According to DFT-PBEsol, a Ga atom occupying a Si lattice site (Ga_Si) (next to 6 Mn and 3 Ta) in TaMnSi (tantalum manganese silicide) (P31m) (substituted fraction x = 1/9) has a density of states N(E) averaged over approximately E_F ± 0.4 eV of 0.686 states/eV per atom, a degree of spin polarisation around E_F of 12.31 %, a total spin magnetic moment of the cell of 4.513 μB and a largest single-site spin moment (m_max) of 0.913 μB.
At the DFT-PBEsol level, WMo2CrN4 (tungsten molybdenum chromium nitride) (P-3m1) shows a density of states N(E) averaged over approximately E_F ± 0.4 eV of 0.475 states/eV per atom.
According to DFT-PBEsol, AlGa3N4 (aluminum gallium nitride) (Cm) has a formation energy of -0.85 eV per atom.
At the DFT-PBEsol level, a Sb atom occupying an As lattice site (Sb_As) (site 1 of 5) in Ga2Al4PAs5 (Cm) (substituted fraction x = 1/15) shows a unit-cell parameter a of 14.85 Å, a b-axis lattice constant of 3.997 Å, a cell parameter along the c axis of 9.546 Å, an avg. dopant–NN distance (4 neighbors) of 2.592 Å and a change in average atomic volume of 1.429 %.
At the PBE0 level, a sheet of MoSeTe (P63mc) (2 layers) shows a calculated E_g^dir of 1.658 eV.
According to rev-vdW-DF2, an atomically thin sheet of β-gallium(II) sulfide (1-layer) has a conduction band minimum below the vacuum level of 3.98 eV.
According to DFT-PBE, the neutral Cs vacancy (V_Cs) in CsLaZnTe3 (cesium lanthanum zinc telluride) (Cmcm) (36-atom simulation cell) has an average outward displacement of the defect's nearest neighbors of 0.003 Å and a maximum host-atom displacement of 0.190 Å.
At the DFT-PBE level, HfSiC2 (P3m1) shows a calculated E_g^dir of 1.234 eV.
According to DFT-PBEsol, the (1 1 0) face of TiVSi4 (titanium vanadium silicide) (F222) (film thickness 6.1 Å) has an E_vac − E_F of 4.31 eV.
At the DFT-PBE level, the (1 1 0) face of Ti-Co-Al compound TiCo2Al (P4/mmm) (film thickness 4.2 Å) shows a γ_surf of 1.88 J/m².
At the DFT (r2SCAN) level, the (10-10) face of zirconium nitride (P63/mmc) (film thickness 8.3 Å) shows an E_vac − E_F of 3.59 eV. Measurements on ZrN (Fm-3m) find a work function of 3.9 eV.
At the DFT (r2SCAN) level, the (100) surface of TiVO4 (P-421m) (9.1 Å film) shows a calculated band gap E_g of 0.30 eV.
At the DFT (r2SCAN) level, magnesium germanium nitride (R3m) (remark: doubtful) shows a hole effective mass (harmonic mean over directions) of 0.561 m_e.
At the DFT-PBE level, Y4O4BrCl3 (I4mm) (remark: doubtful: the cell and its end members may not have kept one structure) shows a mixing energy relative to YOCl and YOBr in the P4/nmm structure of 2.917 meV per atom.
According to WC, the (001) surface of AuIn2Sn2 (C2/m) (6.4 Å film) has an E_vac − E_F of 4.24 eV.
According to DFT-PBEsol, a film, in (001) orientation, of hafnium carbide (roughly 12 Å in thickness, outermost Hf sites occupied by Ti) has a density of states N(E) averaged over approximately E_F ± 0.2 eV of 0.183 states/eV per atom.
At the HSE06@PBE level, a film, in (100) orientation, of silica (roughly 10 Å in thickness, outermost O sites occupied by S) shows a conduction band minimum below the vacuum level of 3.34 eV.
At the DFT-PBEsol level, Al6Co2Ni (P-31m) shows a calculated band gap E_g of 0.00 eV.
According to DFT-PBE, the (11-20) face of ZrWC (zirconium tungsten carbide) (P3m1) (film thickness 4.7 Å) has a density of states N(E) averaged over approximately E_F ± 0.2 eV of 0.621 states/eV per atom.
At the rev-vdW-DF2 level, an atomically thin sheet of chromium thiophosphate (C2/m) (1-layer) shows a calculated band gap E_g of 0.67 eV. When bulk CrPS4 (C2/m) is measured, the optical gap is 1.4 eV (optical absorption edge).
According to optB88-vdW, double perovskite LiLa2RuO6 (remark: not the ground state) has a largest single-site spin moment (m_max) of 1.792 μB. In the lab, it shows an ordered moment of 2.2 μB (powder, for Ru, neutron diffraction).
According to PW91, the Y-Ta-Mo-W compound YTaMo2W2 (Imm2) has a density of states N(E) averaged over approximately E_F ± 0.4 eV of 0.545 states/eV per atom.
According to DFT-PBE, the neutral Al vacancy (V_Al) in In3Al2P5 (indium aluminum phosphide) (Imm2) (30-site supercell, all Δμ = 0 relative to the elemental phases) has a formation energy of 4.83 eV.
At the rSCAN level, a neutral Mg-on-Sn antisite (Mg_Sn) in Mg2SnSiO6 (R3) (40-site supercell, all Δμ = 0 relative to the elemental phases) (remark: doubtful: it includes the strain energy of another functional's geometry) shows a formation energy of 2.25 eV.